At the PBEsol level, Cd2 Cu1 Ga1 Te4 (space group I-4, No. 82) shows a mean atomic volume of 30.2 Å3/atom.
Experiment gives AgGaS2 (I-42d) a volume of 21.30 Å³/atom (diffraction). According to HSE06, chalcopyrite AgGaS2 (space group I-42d) has a mean atomic volume of 21.8 Å3/atom.
According to PBEsol, AsInO3 (space group Pna21) (remark: without LO-TO splitting) has a highest Γ-point phonon frequency of 647 cm^-1.
At the PET-OMat-S (machine-learned potential) level, Zn5S3SeTe (space group R3m) (-1.5% biaxial strain in the (10-10) plane) shows a total energy per atom referenced to zero strain of 3.510 meV/atom and an average of the two in-plane principal stresses (tension taken as positive) of -1.682 GPa.